Computed values

DFT-PBEsol predicts that rock-salt caesium fluoride has a K0 of 26 GPa. Measurements on it find a bulk modulus of 25 GPa (295 K, average of room-temperature measurements in Landolt-Börnstein).
PET-OMat-S+D3(BJ) (machine-learned potential) gives tetragonal Al2 As1 Ga1 P2 in I-4m2 a K0 of 81 GPa.
PET-MAD-S 1.6 (machine-learned potential) gives tetragonal Hf1 N3 Nb1 Ti1 in I4mm a K0 of 235 GPa.
DFT-PBEsol gives AlBN2 in P3m1 (-2.25% uniaxial strain along [1-100]) a K0 of 263 GPa.
PET-OMAD-S (machine-learned potential) gives MgCNi3 in Pm-3m a K0 of 184 GPa. Measurements on it find a bulk modulus of 156.9 GPa (powder, synchrotron XRD in a diamond anvil cell to 32 GPa).
PET-OMAD-S (machine-learned potential) gives Ag2CuIn in P-6m2 a K0 of 95 GPa.
DFT-PBEsol gives tetragonal C4 Nb2 Ta1 V1 in I-4m2 a K0 of 324 GPa.
DFT-PBEsol predicts that cubic tantalum(II) oxide in Pm-3m has a K0 of 286 GPa.
DFT-PBEsol predicts that cubic Ca3 N1 Sb1 in Pm-3m has a K0 of 62 GPa.
DFT (r2SCAN) predicts that NaTl-type LiZn in Fd-3m has a K0 of 47 GPa.
rev-vdW-DF2 gives graphite (carbon) in P6_3/mmc a K0 of 161 GPa. In the lab, C (P63/mmc) shows a bulk modulus of 33 GPa (graphite, 298 K).
r2SCAN+D3(BJ) gives trigonal Al1 Ga1 In1 P3 in P3m1 a K0 of 84 GPa.
DFT-PBEsol predicts that cubic Cu1 Mo3 in Pm-3m has a K0 of 251 GPa.
PET-OMAD-S (machine-learned potential) predicts that cubic Cl3 F1 K4 in Pm-3m has a K0 of 20 GPa.
DFT-PBEsol gives cubic rhenium in Fm-3m a K0 of 390 GPa. In experiments on Re (P63/mmc), the bulk modulus is 372 GPa (300 K).
PET-OMAD-S (machine-learned potential) predicts that orthorhombic Cu2 Pt1 in Immm has a K0 of 188 GPa.